Crystal; Symmetry; Case; expt.; Method; Calculated E_gap [eV]
GeLi2MgO4; C2/m; -; GeLi2MgO4 (orthorhombic Pmn2_1, Pmn21): band gap = 5.47 eV (powder, 300 K, diffuse reflectance spectroscopy); PBEsol+D3(BJ); 3.59
SnGeO4; Cmmm; -; -; WC; 0.57
CO2; Fd-3m; -; -; mBJ; 5.17
Cl3PY2; P4/mmm; +2% [110] uniaxial strain; -; GGA-PBEsol; 0.00
Bi2GeTe4; -; two-dimensional structure; -; HSE; 1.38
S3Zr; -; two-dimensional structure; -; HSEsol; 1.91
CdGa4O8Zn; C2/m; -1% isotropic strain within the (001) plane; -; HSE06@PBE; 2.38
O2Si; C2/c; -0.8% [001] uniaxial strain; unstrained O2Si (phase not stated): band gap = 9.0 eV (indirect); PW91; 5.78